HfCaN2 (P4/nmm, #129)
functional: DFT (PBEsol)
remark: without LO-TO splitting
maximum zone-center phonon frequency (no LO-TO splitting): 756 cm-1

Ru2GeO (R3m)
functional: r2SCAN meta-GGA
remark: without LO-TO splitting
maximum zone-center phonon frequency (no LO-TO splitting): 589 cm-1

ZnS (zinc sulfide) (P3m1, #156), +2% isotropic strain within the (10-10) plane
functional: r2SCAN meta-GGA
remark: without LO-TO splitting
maximum zone-center phonon frequency (no LO-TO splitting): 331 cm-1
experiment: unstrained ZnS (F-43m): highest zone-centre phonon 276.9 cm⁻¹ (inelastic neutron scattering at room temperature)

ordered Cd0.25Zn0.75S (P-4m2, #115), fixed CdZn3Se4 cell
functional: PET-MAD-S 1.6 (machine-learned potential)
remark: without LO-TO splitting
maximum zone-center phonon frequency (no LO-TO splitting): 269 cm-1

SnZnPb2Te4 (R-3m, #166)
functional: r2SCAN meta-GGA
remark: without LO-TO splitting
maximum zone-center phonon frequency (no LO-TO splitting): 133 cm-1

GaInB2As3Sb (Cm, #8)
functional: MACE-MPA-0 (machine-learned potential)
remark: without LO-TO splitting
maximum zone-center phonon frequency (no LO-TO splitting): 386 cm-1

CaO (P63/mmc)
functional: r2SCAN meta-GGA
remark: without LO-TO splitting
maximum zone-center phonon frequency (no LO-TO splitting): 387 cm-1
experiment: CaO (Fm-3m): highest zone-centre phonon 311 cm⁻¹

Ba2Sn3O8 (C2/m)
functional: r2SCAN+D3(BJ)-ATM
remark: without LO-TO splitting
maximum zone-center phonon frequency (no LO-TO splitting): 623 cm-1

ZnCo4Nb3 (R-3m, #166), fixed Cr3Co4Zn cell
functional: MACE-MPA-0 (machine-learned potential)
remark: without LO-TO splitting
maximum zone-center phonon frequency (no LO-TO splitting): 291 cm-1

Mn3Mg3Se4Te2 (P3m1, #156), +3% biaxial strain in (0001), no Poisson relaxation
functional: DFT (PBEsol)
remark: not the ground state; without LO-TO splitting
maximum zone-center phonon frequency (no LO-TO splitting): 283 cm-1

B20 PtAl (P213)
functional: r2SCAN meta-GGA
remark: without LO-TO splitting
maximum zone-center phonon frequency (no LO-TO splitting): 341 cm-1

LiInTe2 (lithium indium telluride) (P-3m1, #164), uniaxially strained by +1.5% along [11-20], zero transverse strain
functional: DFT (PBEsol)
remark: without LO-TO splitting
maximum zone-center phonon frequency (no LO-TO splitting): 246 cm-1

Li2TeIBr5 (Cm), -1% uniaxial strain along [100]
functional: PET-OMat-S+D3(BJ) (machine-learned potential)
remark: without LO-TO splitting
maximum zone-center phonon frequency (no LO-TO splitting): 277 cm-1

Zn3VNb2Ti6 (Cmmm, #65), -1.2% isotropic strain within the (001) plane
functional: r2SCAN meta-GGA
remark: without LO-TO splitting
maximum zone-center phonon frequency (no LO-TO splitting): 265 cm-1

BeMgGe2P4 (I-4, #82), +2% biaxial strain in (110), no Poisson relaxation
functional: DFT (PBEsol)
remark: without LO-TO splitting
maximum zone-center phonon frequency (no LO-TO splitting): 501 cm-1

half-Heusler CoVGe
functional: PET-OMAD-S (machine-learned potential)
remark: without LO-TO splitting
maximum zone-center phonon frequency (no LO-TO splitting): 302 cm-1

PtSnGe (F-43m, #216)
functional: DFT-LDA
remark: without LO-TO splitting
maximum zone-center phonon frequency (no LO-TO splitting): 161 cm-1

GeSn6C (P3m1, #156), +1.2% isotropic strain within the (0001) plane
functional: PET-MAD-S 1.6 (machine-learned potential)
remark: without LO-TO splitting
maximum zone-center phonon frequency (no LO-TO splitting): 540 cm-1

KCaSb (P4/nmm)
functional: DFT (PBEsol)
remark: without LO-TO splitting
maximum zone-center phonon frequency (no LO-TO splitting): 202 cm-1

ordered Mg0.25Cd0.75S0.5Se0.5 (Fmm2, #42)
functional: PET-OMat-S (machine-learned potential)
remark: without LO-TO splitting
maximum zone-center phonon frequency (no LO-TO splitting): 310 cm-1

GaIn2P3 (I-4m2, #119), -1.5% isotropic strain within the (001) plane
functional: DFT (PBEsol)
remark: without LO-TO splitting
maximum zone-center phonon frequency (no LO-TO splitting): 350 cm-1

Lu2BaSe3 (P-3m1, #164)
functional: r2SCAN meta-GGA
remark: without LO-TO splitting
maximum zone-center phonon frequency (no LO-TO splitting): 184 cm-1

ordered KCl0.5Br0.5 (R-3m, #166)
functional: r2SCAN meta-GGA
remark: without LO-TO splitting
maximum zone-center phonon frequency (no LO-TO splitting): 151 cm-1

PtRuZrSc (F-43m, #216), +2% isotropic strain within the (001) plane
functional: DFT-LDA
remark: without LO-TO splitting
maximum zone-center phonon frequency (no LO-TO splitting): 275 cm-1